## Ca2PbTe3 (space group P-3m1)
LDA (VWN) results
calculated electronic band gap: 1.51 eV

## GaNbRu3Ti (space group Amm2)
PET-OMat-S (machine-learned potential) results
lowest optical-branch frequency at the BZ center (negative for an imaginary mode): 120.3 1/cm

## Al3CuZn2 (space group P-3m1)
HSE06 results
lowest optical-branch frequency at the BZ center (negative for an imaginary mode): 50.21 1/cm

## AsCuLa (space group P6_3/mmc), lattice fixed to that of LaAgAs
PET-MAD-S 1.6 (machine-learned potential) results
lowest optical-branch frequency at the BZ center (negative for an imaginary mode): 64.78 1/cm

## AgGaTiZn (space group P4mm)
PBEsol results
Debye temperature Θ_D from the average sound velocity: 329.8 K

## Cu3Ni (space group P6_3/mmc)
LAK results
DOS near E_F (about ±0.2 eV): 0.443 states/eV per atom

## AgCl6Cs2Sb double perovskite
HSE06 results
calculated E_g^dir: 3.295 eV

## ordered Sr0.5Ca0.5O (space group P4/mmm), under 2 GPa
r²SCAN results
relative volume change: -1.831 %

## AlCu4ScSiTi (space group P4/mmm)
PET-OMAD-S (machine-learned potential) results
polycrystalline shear modulus in the Voigt-Reuss-Hill approximation: 36.40 GPa
isotropic Young's modulus in the Voigt–Reuss–Hill (VRH) scheme: 99.60 GPa
elastic stiffness coefficient c11: 196.0 GPa
elastic stiffness coefficient c12: 67.47 GPa
elastic stiffness coefficient c13: 117.5 GPa
elastic stiffness coefficient c33: 136.4 GPa

## ordered Sc0.25Al0.75N (space group Amm2), -1.6% [010] uniaxial strain
PBEsol results
calculated E_g^dir: 3.131 eV

## hexagonal La2O3, -1.5% [11-20] uniaxial strain
PBEsol results
static k value: 26.2
experiment: unstrained La2O3 (hexagonal, P-3m1): static permittivity = 30

## MoRu3 (space group P6_3/mmc)
HSE06 results
DOS near E_F (about ±0.2 eV): 0.795 states/eV per atom

## Lu3MgO (space group Pmmm), lattice fixed to that of MgSc3O
PBEsol results
calculated electronic band gap: 0.00 eV

## AuRu2Sc3 (space group P4/mmm)
HSE06 results
volume: 17.2 Å³/atom

## Cd3HgMg2S3Te3 (space group P31m)
PBEsol results
remark: doubtful: the gap is so narrow that the bands may be inverted
electron effective mass m*: 0.09 mₑ

## AlHfZr6 (space group P-6m2), lattice fixed to that of Ti6HfAl
HSE06 results
remark: without LO-TO splitting
highest-frequency Γ mode without LO–TO splitting: 350 1/cm

## CHgN2 (space group P2_1/c)
r²SCAN+rVV10 results
minimum distance from N to its nearest neighbors: 1.187 Å
maximum distance from N to its first-shell neighbors: 1.281 Å

## β-NNb2
r²SCAN results
DOS near E_F (about ±0.2 eV): 0.377 states/eV per atom

## ordered In0.5Al2.5As2Bi (space group P3m1)
LDA results
calculated electronic band gap: 0.00 eV

## As2Sr3 (space group P-3m1)
PET-OMAD-S (machine-learned potential) results
lowest optical-branch frequency at the BZ center (negative for an imaginary mode): 88.41 1/cm

## Ag2BaS2Se2Si (space group Fmm2)
r²SCAN results
remark: doubtful: the cell and its end members may not have kept one structure
mixing energy relative to BaAg2SiSe4 and BaAg2SiS4 in the I-42m structure: 6.079 meV per atom

## NbW4 (space group I4/m)
SG4 results
DOS near E_F (about ±0.2 eV): 0.387 states/eV per atom

## Cd6Te5Se (space group P31m)
r²SCAN results
crystal density: 5.641 g/cm^3
avg. NN distance r_NN: 2.765 Å
length of lattice vector a: 7.936 Å
lattice parameter c: 7.511 Å
average bond length from Se to its 4 closest atoms: 2.677 Å
average bond length from Te to its 4 closest atoms: 2.837 Å

## BiLaO3 (space group R-3)
HSE06 results
calculated electronic band gap: 4.09 eV

## In2C (space group P63/mmc)
r²SCAN results
formation energy per atom: 0.67 eV/atom

## Sc2GeSe4 (space group C2/m)
r²SCAN results
directionally averaged hole effective mass (harmonic mean): 0.752 mₑ

## Al4BaO9Sr2 (space group R-3m)
MACE-MPA-0+D3(BJ) (machine-learned potential) results
lowest optical-branch frequency at the BZ center (negative for an imaginary mode): -73.48 1/cm

## AsBaPt2 (space group I-42d), -1% [110] uniaxial strain
r²SCAN results
remark: without LO-TO splitting
highest-frequency Γ mode without LO–TO splitting: 316 1/cm

## NbO-type NW, +2% (001) biaxial strain
HSE06 results
volume: 11.7 Å³/atom
experiment: unstrained NW (P-6m2): volume = 10.23 Å³/atom (diffraction)

## LaBiAl2O6 (space group R3), +3% biaxial strain in the (0001) plane
WC results
calculated E_g^dir: 3.227 eV

## IrRh2V (space group Ama2)
vdW-DF3-opt2 results
formation energy per atom: -0.45 eV/atom

## CaO2SSi (space group P4mm)
DD-PBE0 results
calculated electronic band gap: 2.93 eV